HfTi₃Pd₂(110) surface in P4mm, film thickness 6.6 Å | HSE06 | WF 3.89 eV
Sc₆Zr₃S₂O in C2/m | MACE-MPA-0 (machine-learned potential) | isotropic shear modulus μ (Hill approximation) 29.18 GPa | VRH-averaged elastic modulus E 78.56 GPa | highest Γ-point phonon frequency of the simulation cell 415.1 cm^-1 | formation energy referenced to the Cmmm phases of Sc₂ZrO and Sc₂ZrS 29.68 meV/atom | Poisson's ratio (Hill) 0.346 | longitudinal wave speed cL in a polycrystal 5.409 km s⁻¹
BaCoTe₂O₈(100) surface in C2/m, film thickness 8.5 Å | HISS | ionisation energy 7.59 eV
Mg₃IrCu₂(101̄0) surface in P3̄m1, film thickness 11.4 Å | HSE06 (remark: doubtful: it includes the strain energy of another functional's geometry) | surface energy σ 1.49 J m-2
CaAuZn3 in I4mm, (100) surface, 4.1 Å film | EV93 | WF 2.97 eV
Hf2S in P-3m1, (11-20) surface, 8.5 Å film | r2SCAN+SOC | electronic DOS in a window of about ±0.2 eV centered on the Fermi energy 0.514 states/eV per atom
TaW₃S₂Se₆ in P6̄m2 | optB88-vdW | electronic DOS in a window of about ±0.4 eV centered on the Fermi energy 0.179 states/eV per atom | isotropic shear modulus μ (Hill approximation) 30.27 GPa | VRH-averaged elastic modulus E 75.57 GPa | single-crystal elastic constant C11 182.7 GPa | single-crystal elastic constant C12 48.62 GPa | single-crystal elastic constant C13 10.45 GPa
AgCu₅(110) surface in Amm2, film thickness 5.5 Å | PET-OMAD-S (machine-learned potential) | surface energy σ 1.69 J m-2
HfZrVS₆ in Cm | r2SCAN+D3(BJ) | formation energy per atom -1.57 eV per atom
Co3Ni2 in R-3m, (10-11) surface, 8.5 Å film | PBEsol | WF 4.74 eV
BaTiAs₂O₈ in P3̄, Cl substitutional on O (4-fold site), 1/24 substitution | LC-ωPBE | theoretical energy separation between the highest filled and lowest empty states 6.675 eV | total spin magnetic moment of the cell 1 Bohr magnetons | maximum local spin moment 0.276 Bohr magnetons
Ti₅Te₄ in I4/m, Co substitutional on Ti (12-fold site), with 6.67% cobalt | PBEsol | lattice parameter along the a axis 9.982 Å | c-axis lattice parameter 3.702 Å | average bond length at the dopant site (12 nearest neighbors) 2.848 Å | relative change in volume per atom -0.761 %
SrGe2O5 in C2/c, Ga substituting for Ge (6-fold site), 1 in 8 | HSE06 (remark: doubtful: it includes the strain energy of another functional's geometry) | substitution energy E_sub 1.78 eV
Zr₂ZnSi(010) surface in Amm2, film thickness 5.7 Å | HSE06 | WF 3.88 eV
BaSr3Mg2Si4O14 in Cm | LMBJ (remark: doubtful) | orientationally averaged effective hole mass (harmonic average) 4.563 m_e
LaRu₂Sb₂ in Cmme | PBEsol | electronic DOS in a window of about ±0.4 eV centered on the Fermi energy 0.650 states/eV per atom
Mg₅GaSn in P4/mmm, neutral Ga on the Sn site, 28-atom host supercell, chemical potentials taken from the elemental phases | PET-MAD-S 1.6 (machine-learned potential) | formation energy E_f 0.13 eV
Co₄Pd(101̄1) surface in R3̄m, film thickness 6.6 Å | optPBE-vdW (remark: doubtful: it includes the strain energy of another functional's geometry) | surface energy σ 2.17 J m-2
Rb₄HfTe₄ in I4̄2m | HSE06 | lattice parameter along the a axis 7.540 Å | c-axis lattice parameter 14.79 Å
niobium monoxide in Pm3̄m | MACE-MPA-0 (machine-learned potential) | volume 12.8 Å³/atom; vs experiment: volume 12.44 Å³/atom (diffraction)
orthorhombic copper germanate | r2SCAN+D3(BJ) | volume 11.7 Å³/atom; vs experiment: volume 11.95 Å³/atom (diffraction)
Co₂PdSi₂(100) surface in P4/mbm, film thickness 6.6 Å | vdW-DF-C09 (remark: doubtful: it includes the strain energy of another functional's geometry) | surface energy σ 2.81 J m-2
Ta₅Nb₃C₄ in Cm, neutral Ta vacancy (site 2 of 5), 36-atom host supercell, chemical potentials taken from the elemental phases | HSE06 (remark: doubtful: it includes the strain energy of another functional's geometry) | formation energy E_f 5.85 eV
RbCrS₂O₈ in P3̄, P substitutional on O (4-fold site), 1/24 substitution | r2SCAN (remark: doubtful: the run may have ended in a false, metastable or unconverged electronic or spin state) | total spin magnetic moment of the cell 10 Bohr magnetons